## AlZnMg₄ in I422
LDA results
enthalpy of formation: 0.0 eV per atom

## half-Heusler PtHfGe
HSE06 results
theoretical direct band gap: 2.015 eV
harmonic mean of the directional hole effective masses: 0.310 m_0
modulus of rigidity (Hill average): 72.52 GPa
modulus of elasticity (Hill average): 189.8 GPa
C11: 234.8 GPa
C12: 131.0 GPa

## RuW in Cmmm
r2SCAN-L results
near-Fermi-level density of states (DOS, window half-width ≈ 0.2 eV): 0.484 states/eV per atom
Fermi-surface average of v_F: 4.558 10⁵ m/s

## InGaAlAs3 in Cc
MACE-MPA-0 (machine-learned potential) results
enthalpy of formation: -0.3 eV per atom

## La2PdZnAs2O2 in P-4m2, +1.6% uniaxial strain along [100]
r²SCAN results
lowest ω_opt(Γ) (< 0 if imaginary): 47.20 cm⁻¹

## ordered Sn₀.₂₅Ge₀.₁₂₅Si₀.₆₂₅ in P3m1, (0001) plane strained biaxially by +0.8%
PBEsol results
E_strain: 1.480 meV/atom
average in-plane stress (σ_xx + σ_yy)/2 (tensile > 0): 1.277 GPa

## cubic CaSiO₃ perovskite in Pm3̄m, +2% axial strain along [001] at fixed cross-section
rigid-ion Morse (force field) results
lowest ω_opt(Γ) (< 0 if imaginary): 206.5 cm⁻¹

## orthorhombic InYO₃, sheared by +2.25% between the [001] and [010] axes
r²SCAN results
remark: without LO-TO splitting
ω_max(Γ): 630 cm⁻¹
experiment: unstrained InYO3 (P63cm): highest zone-centre phonon 611 cm⁻¹ (powder, 295 K, Raman)

## LaH₂I in R3̄m, sheared by +3% between the [112̄0] and [11̄00] axes
PET-MAD-S 1.6+D3(BJ) (machine-learned potential) results
remark: without LO-TO splitting
ω_max(Γ): 1037 cm⁻¹

## TaS₂IBr in P1̄
r2SCAN+D3(BJ)-ATM results
remark: doubtful
harmonic mean of the directional hole effective masses: 1.743 m_0

## GaLi₂ in Cmcm, -2% uniaxial deformation along [010]
LDA results
average volume per atom: 14 A^3/atom
experiment: unstrained GaLi2 (Cmcm): volume 15.83 Å³/atom (diffraction)

## Ga5NAs4 in I-4m2
PET-MAD-S 1.6 (machine-learned potential) results
incompressibility: 79 GPa

## WVN₂ in Pmm2
LDA results
near-Fermi-level density of states (DOS, window half-width ≈ 0.2 eV): 0.447 states/eV per atom
Fermi-surface average of v_F: 4.032 10⁵ m/s
modulus of rigidity (Hill average): 258.0 GPa
modulus of elasticity (Hill average): 638.9 GPa
polycrystalline Poisson's ratio ν (Hill average): 0.238
polycrystalline longitudinal elastic wave velocity v_l: 7.924 km/s

## CdCu₂SiS₂Se₂ in C2
HSE06 results
average volume per atom: 21 A^3/atom

## RhAlMo₂ in Pmm2
r²SCAN results
average volume per atom: 15 A^3/atom

## Co3NiCu8 in P-3m1
PBEsol+SOC results
total magnetic moment per atom: 0.4 μB/atom

## ZnPtZr in P6̄2m
HSE06 results
enthalpy of formation: -0.9 eV per atom

## ferroelectric NbLiO₃ in R3c, (0001) plane strained biaxially by +1%
LC-ωPBE results
theoretical VBM–CBM gap: 10.5 eV
experiment: unstrained NbLiO3 (R3c): optical gap 3.85 eV (optical absorption)

## Ga₂Rh in I4/mcm
PET-OMAD-S (machine-learned potential) results
modulus of rigidity (Hill average): 39.26 GPa
modulus of elasticity (Hill average): 104.2 GPa
C11: 125.2 GPa
C12: 94.32 GPa
C13: 65.52 GPa
C33: 208.9 GPa

## MoWSnTe₆ in Cm
r2SCAN+rVV10 results
crystal density: 7.674 g/cm³
mean nearest-neighbor separation: 2.760 angstrom
a: 17.17 angstrom
b: 3.618 angstrom
unit-cell edge length c: 8.185 angstrom
β (conventional cell): 97.77 °

## WHfAg₂O₆ in R3̄
r²SCAN results
remark: doubtful: two programs disagree under PBEsol
lowest ω_opt(Γ) (< 0 if imaginary): 70.85 cm⁻¹

## LiHgBiF6 in P3
r²SCAN results
remark: without LO-TO splitting
ω_max(Γ): 415 cm⁻¹

## GaAlIn₂S₆ in P1
PBEsol results
crystal density: 3.684 g/cm³
mean nearest-neighbor separation: 2.281 angstrom
a: 6.580 angstrom
b: 6.604 angstrom
unit-cell edge length c: 6.671 angstrom
S-site bond distance averaged over the first neighbor shell: 2.382 angstrom

## Al₄In₂Sb₃As₃ in P3m1
PBEsol results
C44: 21.85 GPa
polycrystalline Poisson's ratio ν (Hill average): 0.300
empirically estimated Vickers hardness: 3.807 GPa
polycrystalline longitudinal elastic wave velocity v_l: 4.354 km/s
aggregate shear-wave velocity V_S: 2.327 km/s
Debye temperature from elastic wave velocities: 256.2 K